YGaI4 [C2/m]; rVV10; average volume per atom 40 Å^3/atom
RbNaAuBi [Ama2]; r²SCAN (remark: doubtful); harmonic average of the effective mass of holes over crystal directions 0.543 m_e
Zr2SiGeO8 [I-4m2], biaxial ε_∥ = +2%, (110) plane; QSGW; computed VBM–CBM gap 7.9 eV
ScZrCu4Ga2 [P-6m2]; r2SCAN+SOC; enthalpy of formation -0.4 eV/atom
CuSi2 [P4/mmm]; HSE; computed VBM–CBM gap 0.0 eV
BaO4IBr [Aea2]; GGA-PBEsol (remark: doubtful: the cell and its end members may not have kept one structure); energy relative to the composition-weighted average of BaO4Br2 and BaO4I2 in their Ccce forms 1.792 meV atom⁻¹
HfNb2Mo [P4/mmm], [001], [100] shear strain component = +3%; r²SCAN; average nearest-neighbor distance 2.789 Å; d_min(Nb–first shell) 2.724 Å; largest Nb–ligand distance in the first coordination shell 3.247 Å
KAgRbIrH6 [F-43m]; B1WC; average volume per atom 13 Å^3/atom
CdI2-type hafnium diselenide, uniaxially strained by -2.4% along [11-20], zero transverse strain; HSE06+D3(BJ); computed lowest direct bandgap 1.757 eV; strain energy E_s 6.221 meV atom⁻¹; σ_uniaxial (tensile > 0) -3.524 GPa; vs expt.: unstrained HfSe2 (1T, P-3m1): smallest direct gap 2.02 eV (reflectivity)
Ca2MgSi3 [R-3m]; vdW-DF3-opt1; electronic DOS in a window of about ±0.2 eV centered on the Fermi energy 0.313 states/eV per atom
YSbO4 [I41/a]; HISS; computed lowest direct bandgap 5.776 eV
PdTl2F6 [Fm-3m]; HLE17; computed lowest direct bandgap 1.431 eV